DFT results

[revPBE] chalcopyrite CuInTe2: c33 = 54.1 GPa, c44 = 25.4 GPa, c66 = 25.9 GPa
[r2SCAN+rVV10 with independent particles and G0W0's gap, where absorption reaches 1 per μm] alpha-GeSe, on the r2SCAN+rVV10 structure: theoretical optical bandgap = 2.03 eV; vs experiment: band gap = 1.16 eV (orthorhombic)
[r2SCAN+rVV10] TiMn2 Laves phase: cohesive energy (E_c) = 4.09 eV per atom
[DFT (r2SCAN)] L12 LaPd3: volume per atom = 18.7 Å³/atom; vs experiment: volume = 18.98 Å³/atom (diffraction)
[HSE06, corrected for spin-orbit coupling] eulytine (Bi4Si3O12): formation energy per atom = -1.94 eV per atom
[MS2] alpha-FeP4: cell parameter a = 4.625 angstrom, lattice parameter b = 13.626 angstrom, c-axis lattice parameter = 6.987 angstrom, lattice angle β = 101.42 degrees
[PBE0] CoSn-type RhPb: volume per atom = 20.7 Å³/atom; vs experiment: volume = 20.61 Å³/atom (diffraction)
[revTPSS] gamma-InSe (remark: it relaxed far from the starting structure): cell parameter a = 4.012 angstrom, c-axis lattice parameter = 31.186 angstrom; vs experiment: a = 4.002, c = 24.961 Å (gamma polytype, rhombohedral, X-ray diffraction)
[AM05] Ni3Sn4 [C2/m]: isotropic shear modulus = 55.9 GPa, tensile modulus (isotropic) = 144 GPa, isotropic Poisson's ratio = 0.291, c11 = 204 GPa, c12 = 75.4 GPa, c13 = 71.6 GPa; vs experiment: shear modulus = 45 GPa, Young's modulus = 133.3 GPa (298 K), Poisson's ratio = 0.33 (monoclinic)
[B3LYP] beta-SrCN2 [#166], on the r2SCAN structure: theoretical E_g (direct) = 5.67 eV
[evGW0] Pb2NbO2(SeO3)2Cl [#4], on the r2SCAN structure: theoretical band gap = 4.72 eV; vs experiment: Pb2NbO2(SeO3)2Cl (monoclinic): band gap = 3.67 eV
[revPBE+D3] monoclinic Ga2S3 [Cc] (remark: the highest polar mode's): ν_TO(Γ) = 396 cm^-1; vs experiment: Ga2S3 (γ, F-43m): zone-centre TO phonon = 9.45 THz, or 315 cm⁻¹ (298 K, infrared reflectivity)
[rev-vdW-DF2] La2O2(SO4) [#15]: volume per atom = 13.7 Å³/atom
[BLYP] BaGd2ZnO5 [#62]: optical dielectric constant = 4.67
[optB88-vdW] LiZnN [#216]: formation energy per atom = -0.42 eV per atom; vs experiment: formation enthalpy = -137 kJ/mol (powder, high-temperature oxide melt drop solution calorimetry)
[HSEsol] Cs2Hg3I8 [Cm]: volume per atom = 45.8 Å³/atom; vs experiment: volume = 45.23 Å³/atom (294 K, diffraction)
[MS2] Rb4Ge(P2Se6)2 [Pca21]: cell parameter a = 14.658 angstrom, lattice parameter b = 7.402 angstrom, c-axis lattice parameter = 24.602 angstrom; vs experiment: a = 14.188, b = 7.357, c = 24.291 Å (293 K, diffraction, on the paper's own axes)
[HSEsol] zinc-blende CuCl [F-43m]: highest phonon frequency as q → 0 including the nonanalytic term = 210 cm^-1, ν_LO(Γ) = 210 cm^-1; vs experiment: zone-centre LO phonon = 25.9 meV
[DFT (r2SCAN)] A15 Cr3Si: volume per atom = 11.4 Å³/atom; vs experiment: volume = 11.81 Å³/atom (diffraction)
[B3LYP] NdGaO3 [Pnma] (remark: 4f levels left out): theoretical E_g (direct) = 5.56 eV; vs experiment: smallest direct gap = 6.29 eV (generalized ellipsometry)
[vdW-DF2] chalcopyrite LiInTe2: formation energy per atom = -0.69 eV per atom
[vdW-DF-cx] fluorite UO2: U spin moment = 1.67 μB; vs experiment: ordered moment = 1.74 μB (fluorite, for U, 5 K)
[DFT (PBE)] Cs2HfF6 [#164]: theoretical E_g (direct) = 7.18 eV
[DFT (PBE)] MgTe2O5 [#60] (remark: of the electrons alone, at long wavelengths): optical index n = 2.11, n_max − n_min = 0.143